{"compound": "BaCrSb2", "space_group": "I4/mmm", "system": "under 4 GPa pressure", "method": "optB88-vdW", "density of states within about 0.2 eV of the Fermi level [states/eV per atom]": 0.705, "largest spin moment on one atom [μB]": 3.107}
{"compound": "hexagonal La2O3", "space_group": "P-3m1", "system": "-3% biaxial strain in the (0001) plane", "method": "LDA (VWN)", "calculated band gap [eV]": 3.6, "experiment": "unstrained La2O3 (P-3m1): band gap = 6.0 eV (indirect, approximate)"}
{"compound": "WSeTe", "space_group": "P3m1", "system": "-3.6% biaxial strain in the (0001) plane", "method": "rev-vdW-DF2", "strain normal to the (0001) plane [%]": 1.793}
{"compound": "Al3O6Sc", "space_group": "Cm", "system": "+2.4% biaxial strain parallel to (100)", "method": "CHGNet 0.3.0 (machine-learned potential)", "energy relative to the unstrained cell [meV/atom]": 8.974, "mean in-plane stress, positive in tension [GPa]": 5.444}
{"compound": "PdRu", "space_group": "P4/mmm", "method": "GGA-PBE", "elastic constant C13 [GPa]": 184.1, "elastic constant C33 [GPa]": 325.7, "elastic constant C44 [GPa]": 148.7, "Poisson's ratio (Hill average)": 0.295, "longitudinal speed of sound in a polycrystal [km/s]": 5.721, "transverse speed of sound in a polycrystal [km/s]": 3.085}
{"compound": "S3SeSnZr", "space_group": "P3m1", "method": "vdW-DF", "calculated smallest direct gap [eV]": 1.294}
{"compound": "Ba2O9Sn3Sr", "space_group": "P-3m1", "method": "rigid-ion Morse (force field)", "volume [Å³ per atom]": 14}
{"compound": "WCo3PtNi3", "space_group": "P-4m2", "method": "vdW-DF-cx", "magnetic moment [μB per atom]": 0.4}
{"compound": "PPbSY", "space_group": "P4/mmm", "system": "-1.5% biaxial strain parallel to (001)", "method": "GGA-PBE", "lattice constant a [Å]": 4.046, "lattice constant c [Å]": 5.863, "density [g/cm³]": 6.213, "mean distance to the nearest neighbour [Å]": 2.861, "shortest distance from Y to its first shell of neighbours [Å]": 2.861, "longest distance from Y to its first shell of neighbours [Å]": 2.932}
{"compound": "BiGa2O6Sc", "space_group": "R3", "method": "GGA-PBE", "hole mass (harmonic mean over directions) [m_e]": 2.362, "shear modulus (Hill average) [GPa]": 58.77, "Young's modulus (Hill average) [GPa]": 153.8, "elastic constant C11 [GPa]": 258.0, "elastic constant C12 [GPa]": 130.4}
{"compound": "Cd2SeTe", "space_group": "P3m1", "method": "Stillinger-Weber (force field)", "volume [Å³ per atom]": 31}
{"compound": "δ-MoN", "space_group": "P63mc", "system": "-2% uniaxial strain along [0001]", "method": "GGA-PBEsol", "uniaxial stress, positive in tension [GPa]": -12.63}
{"compound": "O6RuSnSr2", "space_group": "C2/m", "method": "LDA", "calculated band gap [eV]": 0.0}
{"compound": "HfS2Se2Sn", "space_group": "P3m1", "method": "GW (G0W0@PBE)", "calculated smallest direct gap [eV]": 1.499}
{"compound": "ordered W0.5Mo0.5Se2", "space_group": "Pmma", "method": "HSE06@PBE", "calculated band gap [eV]": 1.2, "experiment": "W0.5Mo0.5Se2 (monolayer, P63/mmc): optical gap = 1.65 eV (monolayer, 12 K, photoluminescence)"}
{"compound": "ordered W0.5Mo0.5Al5", "space_group": "P312", "system": "-1% biaxial strain parallel to (0001)", "method": "GGA-PBE", "lattice constant a [Å]": 4.862, "lattice constant c [Å]": 8.914, "density [g/cm³]": 5.000, "mean distance to the nearest neighbour [Å]": 2.751, "shortest distance from Al to its first shell of neighbours [Å]": 2.746, "longest distance from Al to its first shell of neighbours [Å]": 2.846}
{"compound": "Hg3Zr", "space_group": "Pm-3m", "method": "PET-OMat-S (machine-learned potential)", "volume [Å³ per atom]": 22, "experiment": "volume = 20.79 Å³/atom (diffraction)"}
{"compound": "AgNi2Sn", "space_group": "Fm-3m", "system": "uniaxially strained by -1.5% along [111]", "method": "GGA-PBEsol", "calculated band gap [eV]": 0.0}
{"compound": "GePt2", "space_group": "Pnma", "method": "PET-OMat-S (machine-learned potential)", "formation energy [eV per atom]": -0.3}
{"compound": "C5Hf2Nb2Ti", "space_group": "I4mm", "system": "under 2 GPa pressure", "method": "GGA-PBEsol", "lattice constant a [Å]": 3.170, "lattice constant c [Å]": 22.29, "density [g/cm³]": 9.644, "mean distance to the nearest neighbour [Å]": 2.193, "shortest distance from Nb to its first shell of neighbours [Å]": 2.124, "longest distance from Nb to its first shell of neighbours [Å]": 2.291}
{"compound": "MgAlCH", "space_group": "P4/mmm", "system": "uniaxially strained by +1.5% along [110]", "method": "GGA-PBEsol", "remark": "without LO-TO splitting", "highest zone-center phonon [cm⁻¹]": 939}
{"compound": "AlBInN3", "space_group": "P3m1", "system": "lattice fixed to that of GaAlBN3", "method": "r2SCAN+rVV10", "calculated band gap [eV]": 0.6}
{"compound": "CsCl-type FeRh", "method": "GGA-PBEsol", "density of states within about 0.2 eV of the Fermi level [states/eV per atom]": 1.022, "mean Fermi velocity [10⁵ m/s]": 3.032, "spin polarisation near the Fermi level [%]": -72.95, "shear modulus (Hill average) [GPa]": 87.65, "Young's modulus (Hill average) [GPa]": 232.8, "elastic constant C11 [GPa]": 294.2, "experiment": "Young's modulus = 170 GPa (measured Young's modulus)"}
{"compound": "Li2NbO6Ta", "space_group": "R3", "method": "PW91", "calculated band gap [eV]": 3.4}
{"compound": "AlBNSb", "space_group": "P3m1", "method": "r2SCAN+rVV10", "remark": "doubtful: it includes the strain energy of another functional's geometry", "formation energy [eV per atom]": 0.1}
{"compound": "AuCoMn2", "space_group": "P4/mmm", "system": "under +5.4% shear between [110] and [001]", "method": "GGA-PBEsol", "remark": "not the ground state", "calculated band gap [eV]": 0.0}
{"compound": "O2Sn", "space_group": "P6_222", "method": "revPBE", "calculated smallest direct gap [eV]": 1.757, "experiment": "O2Sn (P42/mnm): band gap = 3.6 eV (bulk)"}
{"compound": "In6SSe5", "system": "ultrathin sheet", "method": "HSE06@PBE", "remark": "doubtful", "electron affinity [eV]": 4.1}
{"compound": "ordered Sn0.25Si0.75", "space_group": "P-4m2", "method": "GFN1-xTB (tight binding)", "lowest optical phonon at the zone centre (negative if imaginary) [cm⁻¹]": 73.90}
{"compound": "I6KPb2Rb", "space_group": "P4/mmm", "method": "GGA-PBEsol", "electron effective mass [electron masses]": 0.15}
{"compound": "Co3NiSi8", "space_group": "C2/m", "system": "uniaxially strained by +1% along [100]", "method": "GGA-PBE", "density of states within about 0.4 eV of the Fermi level [states/eV per atom]": 0.279, "energy relative to the unstrained cell [meV/atom]": 0.890, "uniaxial stress, positive in tension [GPa]": 2.362}
{"compound": "ordered Sc2Se0.5Te2.5", "space_group": "Cm", "method": "rev-vdW-DF2", "formation energy [eV per atom]": -1.2}